formula & symmetry & system & theory & remark & result & measured \\
\hline
CrMnAl & I4mm, #107 & - & r²SCAN & doubtful: it includes the strain energy of another functional's geometry & formation energy 0.0 eV per atom & - \\
Co4ZnAl5 & P4/mmm, #123 & - & GGA-PBEsol & - & lowest optical phonon at the zone centre (negative if imaginary) 84.28 cm⁻¹ & - \\
Ag3AsSe4 & P-43m & - & r²SCAN & - & lattice constant a 5.937 Å & - \\
Ti2Al & Pnma, #62 & - & r2SCAN+D3(BJ) & - & volume 16 Å³ per atom & - \\
In3Ga5Se4S4 & Pm, #6 & nanosheet, 1L nanosheet & HSE06+D3(BJ) & - & calculated band gap 2.6 eV & - \\
NaSnF2Br & P21/m & (010) surface, 8.1 Å film & HSE06 & - & electron affinity 1.9 eV & - \\
V6WGe & Pm-3, #200 & neutral vanadium-on-Ge antisite, 32-site supercell & r²SCAN & - & density of states within about 0.4 eV of the Fermi level 0.947 states/eV per atom & - \\
MgY2Te4(010) slab & C2/m, #12 & 6.4 Å thick & HSE06 & - & mean distance to the nearest neighbour 2.875 Å; distance between the film's outermost nuclei 5.207 Å; shortest distance between two atoms 2.719 Å & - \\
spinel trisilicon tetranitride & - & - & GGA-PBEsol & - & volume 8 Å³ per atom & Si3N4 (P63/m): volume = 10.39 Å³/atom (200 K, diffraction) \\
CrB-type ZrAl & - & Hf_Zr defect, 1 of 12 replaced & r²SCAN & - & lattice constant a 3.360 Å; lattice constant b 10.90 Å; lattice constant c 4.274 Å; mean distance from the doped site to its 13 nearest neighbours 3.119 Å; change in volume per atom -0.378 % & - \\
Cu3AsSe4 & P-43m & P substituting for Se, 6.25% P & r2SCAN+D4 & - & density of states within about 0.4 eV of the Fermi level 0.433 states/eV per atom & - \\
ZnBiO3 & P-1, #2 & - & r²SCAN & - & lattice constant a 5.495 Å; lattice constant b 5.685 Å; lattice constant c 7.997 Å & - \\
ZrSn3S6Te2 & Cm & - & r2SCAN+SOC & - & density of states within about 0.4 eV of the Fermi level 0.173 states/eV per atom & - \\
Zr2Ti2C3N(11-20) slab & R-3m, #166 & 7.9 Å thick & r²SCAN & - & calculated band gap 0.0 eV & - \\
NaLiTe(001) slab & Pnma, #62 & 8.3 Å thick & vdW-DF2 & doubtful: it includes the strain energy of another functional's geometry & surface energy 0.4 J/m² & - \\
InGa6As3Sb4 & Imm2, #44 & - & HSE06 & - & calculated widest gap near the Fermi level 0.496 eV; calculated gap between filled and empty levels 0.496 eV & - \\